DFT results

Calculations on the (010) HfMoO5 surface (Cm, No. 8) (9.6-Å-thick slab) with HSE06@PBE yield an ionization potential of 8.11 eV. With r²SCAN+rVV10, we obtain for an isolated sheet of ZrSnS4 (P2/m, No. 10) (3L) an ionization potential of 6.86 eV. With PBEsol, we obtain for the (001) rock-salt RbF surface (Fm-3m, No. 225) (16.8-Å-thick slab) an ionization potential of 5.75 eV. Calculations on an isolated sheet of hexagonal GaS (2L) with LDA yield an ionization potential of 6.12 eV. When GaS (P63/mmc) is measured, the ionisation energy is 6.5 eV. Calculations on an isolated sheet of Ga2SeS with HSE06 (remark: doubtful) yield an ionization potential of 6.52 eV. Calculations on a slab model of the (001) surface of ZrSiO4 (approximately 13 Å thick) with r²SCAN+D3(BJ)-ATM yield an ionization potential of 7.74 eV. Calculations on an isolated sheet of Sn2SSe2Te (Pm, No. 6) (2L) with r²SCAN+D3(BJ) (remark: doubtful) yield an ionization potential of 5.73 eV. Calculations on an isolated sheet of tungstenite (WS2) (P63/mmc, No. 194) (3L) with LDA yield an ionization potential of 5.36 eV. As measured, WS2 (R3m) has an ionisation energy of 5.74 eV (film, 1 layer).